DFT results

Mg6 O8 Ti1 (Fm3̄m, #225)
functional: HSE06 hybrid DFT
volume: 10.0 Å³ per atom

cubic AlN (F4̄3m, #216), [110]–[001] shear strain: +2.25%
functional: DD-r2SCANH
calculated smallest direct gap: 6.373 eV
observed: AlN (F-43m): smallest direct gap = 5.93 eV (film, spectroscopic ellipsometry)

Cl1 In1 (Cmcm, #63), +1.5% biaxial strain parallel to (001), zero out-of-plane strain
functional: r2SCAN meta-GGA
energy relative to the unstrained cell: 1.152 meV/atom
mean in-plane stress, positive in tension: 0.399 GPa

Al1 Mo1 Ru1 (I4mm, #107)
functional: MS2
density of states within about 0.2 eV of the Fermi level: 0.513 states/eV per atom
mean Fermi velocity: 4.364 10⁵ m/s

CdSiP₂ chalcopyrite, uniaxially strained by +1.5% along [100]
functional: DFT-LDA
calculated band gap: 1.14 eV
observed: unstrained CdSiP2 (I-42d): band gap = 2.2 eV

ScRhTe (F-43m)
functional: vdW-DF3-opt1
calculated smallest direct gap: 0.520 eV

As2 Ba1 (C2/c, #15)
functional: PET-MAD-S 1.6 (machine-learned potential)
remark: doubtful: it relaxed to a cell whose proportions differ from the given one's by over 8%
shear modulus (Hill average): 14.16 GPa
Young's modulus (Hill average): 37.75 GPa
Poisson's ratio (Hill average): 0.333
longitudinal speed of sound in a polycrystal: 3.209 km/s
transverse speed of sound in a polycrystal: 1.606 km/s
elastic Debye temperature: 174.7 K

K2AuBr2Cl2 (Cmmm), -1.5% biaxial strain in the (001) plane, other dimensions held
functional: PET-OMAD-S (machine-learned potential)
lowest optical phonon at the zone centre (negative if imaginary): 50.95 cm⁻¹